Calculated properties

Crystal & Space group & Case & Method & Remark & Result & measured \\
\hline
ordered AlP$_{0.5}$As$_{0.5}$ & No. 160 & - & DFT (LDA) & - & VRH shear modulus G 44.09 GPa; VRH-averaged elastic modulus E 112.3 GPa; elastic tensor component C$_{11}$ 150.2 GPa; elastic tensor component C$_{12}$ 53.69 GPa; elastic tensor component C$_{13}$ 44.31 GPa & - \\
ScVAs$_{2}$I$_{2}$ & No. 8 & - & PBE+D3(BJ) & - & net spin moment 0.33 μ_B/atom & - \\
ordered Ba$_{0.5}$Sr$_{0.5}$HfS$_{3}$ & No. 187 & - & SevenNet-l3i5 (machine-learned potential) & - & formation energy from the elements -1.75 eV per atom & - \\
FeCoB$_{2}$ & No. 38 & +2% [100] uniaxial strain, lateral dimensions fixed & DFT (LDA) & - & computed band-gap energy 0.00 eV & - \\
SbSeS & No. 12 & under 1 GPa pressure & PBE+D3(BJ) & - & computed smallest direct gap 0.829 eV & - \\
Hf$_{2}$ZrVSe$_{8}$ & No. 164 & - & revPBE & - & net spin moment 0.09 μ_B/atom & - \\
A7 antimony & - & - & DFT-PBEsol & - & volume 29.8 Å3/atom & volume = 30.14 Å³/atom (diffraction) \\
LaYCu$_{2}$Sb$_{4}$ & No. 99 & ε_[100] = +1.2%, uniaxial & DFT-r2SCAN & - & volume 24.1 Å3/atom & - \\
WHfS$_{2}$Se$_{2}$ & No. 156 & - & rev-vdW-DF2 & - & formation energy from the elements -0.94 eV per atom & - \\
SnPbSi & P3m1 & on the lattice of SnGeSi & DFT-PBEsol & - & electronic density of states near the Fermi level (within about 0.2 eV) 0.601 states/eV per atom & - \\
ordered SrZr$_{0.5}$Ti$_{0.5}$O$_{3}$ & No. 225 & ε_[001] = -2%, uniaxial & MACE-MPA-0 (machine-learned potential) & - & E(ε) − E(0) 4.737 meV/atom; uniaxial stress σ (positive in tension) -5.803 GPa & - \\
L12 FePt$_{3}$ & - & - & DFT-PBEsol & not the ground state & theoretical density 18.58 g/cc; mean NN distance 2.726 Å; lattice parameter a 3.855 Å; mean distance d$_{avg}$ of the 12 nearest atoms from the Fe site 2.726 Å & density = 18.41 g/cm³ (isoferroplatinum, calculated from X-ray cell), a = 3.866 Å (X-ray powder diffraction) \\
ordered V$_{5}$Sn$_{1.5}$Si$_{1.5}$ & No. 189 & constrained to the V$_{10}$Ge$_{3}$Si$_{3}$ lattice & DFT-r2SCAN & - & electronic density of states near the Fermi level (within about 0.4 eV) 0.697 states/eV per atom & - \\
AgCuAl$_{2}$ & No. 99 & +3% [100] uniaxial strain, lateral dimensions fixed & PET-OMat-S (machine-learned potential) & - & E(ε) − E(0) 5.717 meV/atom; uniaxial stress σ (positive in tension) 3.719 GPa & - \\
ordered SrHf$_{0.5}$Ti$_{0.5}$O$_{3}$ & No. 123 & under 15 GPa pressure & DFT-PBE & - & m$_{e}$* 0.61 m₀ & - \\
ordered ScIn$_{0.5}$Al$_{0.5}$O$_{3}$ & No. 146 & R3 ordering, 100% unlike pairs & rSCAN & - & computed band-gap energy 4.69 eV & - \\